DFT results

PBE0 gives AlB2N3 (space group P3m1) (+1% biaxial strain in the (11-20) plane) a calculated band gap of 5.04 eV. DFT-PBEsol predicts that CaAgAsO4 (space group I-4) has a lattice constant a of 5.551 Å, a lattice constant c of 7.959 Å, a density of 3.885 g/cm³ and a mean distance to the nearest neighbour of 1.870 Å. DFT-HSE06 predicts that MnCo (space group Pm-3m) (ε_biax = +2.4% in the (110) plane) (remark: doubtful) has a volume of 14.2 Å³ per atom. DFT-r2SCAN gives Sb3GaP4 (space group P3m1) an electron effective mass of 0.47 electron masses. r2SCAN+D4 predicts that tribarium silicate (Ba3SiO5) (space group P-43m) has an electron effective mass of 0.43 electron masses. DFT-HSE06 gives MnAgZnIn (space group P4mm) (-0.75% [110] uniaxial strain) (remark: doubtful: it relaxed to a cell whose proportions differ from the given one's by over 8%) a magnetic moment of 0.98 μB per atom. DFT-r2SCAN predicts that ordered SnS0.6Se0.4 (space group C2/m) (lattice parameters set to Pb5S3Se2 values) has a mean distance to the nearest neighbour of 2.862 Å and a mean distance from the Sn site to its 6 nearest neighbours of 3.031 Å. DFT-r2SCAN predicts that ordered Sc0.25Ga0.5Al0.25N (space group P-4m2) has a lattice constant a of 3.230 Å, a lattice constant c of 9.125 Å, a density of 4.663 g/cm³, a mean distance to the nearest neighbour of 1.958 Å, a shortest distance from N to its first shell of neighbours of 1.906 Å and a longest distance from N to its first shell of neighbours of 2.072 Å. DFT-HSE06 gives NbTiSi2 (space group Pmn21) a density of states within about 0.2 eV of the Fermi level of 0.390 states/eV per atom. r2SCAN+SOC predicts that YBC (space group P-6m2) (remark: doubtful: it includes the strain energy of another functional's geometry) has an energy of mixing from YB2 and YC2 in the P6/mmm structure of -85.24 meV/atom. MACE-MPA-0 (machine-learned potential) predicts that LaPtInGa2 (space group F222) has a highest zone-centre vibration of the computed cell of 227.3 cm⁻¹. DFT-r2SCAN predicts that Sr3Sc2O6 (space group I4/mmm) (ε_biax = +1.2% in the (001) plane) has a static dielectric constant of 30.4. SOGGA11 gives SrRu2O6 (space group P-31m) a calculated band gap of 0.00 eV. As measured, SrRu2O6 (P-31m) has a band gap of 0.4 eV (single crystal, 10 K, Ru L3 RIXS). r2SCAN+SOC gives Zr2CN (space group Pnnm) a volume of 12.6 Å³ per atom. DFT-PBEsol predicts that ordered Rb0.5K0.5F (space group R-3m) has a static dielectric constant of 6.5. DFT (LDA) gives SnSe2 (space group P21) a volume of 29.8 Å³ per atom. Experimentally, SnSe2 (P-3m1) has a volume of 25.74 Å³/atom (diffraction).